Calculated properties

According to RPBE, Ga2AlNP2 in No. 44 has a theoretical smallest direct gap of 0.514 eV.
According to DFT-PBEsol, LaRuGa in No. 129 has a phonon-limited resistivity at 300 K of 52.8 μΩ cm.
According to DFT-PBEsol, YScAlN3 in P3m1 has a formation energy of -1.63 eV per atom.
According to DFT (LDA), gamma-TiCu in P4/nmm (+3% biaxial strain in the (001) plane, other dimensions held) has a density of states within about 0.2 eV of the Fermi level of 0.642 states/eV per atom and a mean Fermi velocity of 3.662 10⁵ m/s.
According to RPBE, AlB2-type ZrB2 in P6/mmm (at 5 GPa) has a resistivity times mean free path, ρλ (along c) of 23.70 10⁻¹⁶ Ω m².
At the DFT-PBEsol level, CaRu2Ge2 in No. 139 shows a bulk modulus of 117 GPa.
According to PBEsol+D3(BJ), K2Te (dipotassium telluride) in No. 225 has a volume of 41.1 Å³ per atom. Experimentally, it has a volume of 45.15 Å³/atom (diffraction).
At the DFT-HSE06 level, half-Heusler TiRhSb in No. 216 shows a theoretical band gap of 1.53 eV.
According to DFT-PBEsol, AuGa2 in Fm-3m (+2.4% uniaxial strain along [001]) has a volume of 18.8 Å³ per atom. In the lab, unstrained AuGa2 (Fm-3m) shows a volume of 18.57 Å³/atom (diffraction).
At the PBEsol on HSE06 bands with spin–orbit coupling level, Al2PSb in No. 115 (+2% [100] uniaxial strain) shows an electron mobility at 300 K (along the stress) of 1039 cm²/(V s).
According to DFT-PBE, TaSi3C4 in No. 156 has a formation energy of -0.07 eV per atom.
At the GFN1-xTB (tight binding) level, alpha-Sn in Fd-3m (at 1 GPa) shows a volume of 33.9 Å³ per atom. Experiment gives Sn (Fd-3m) at ambient pressure a volume of 34.19 Å³/atom (diffraction).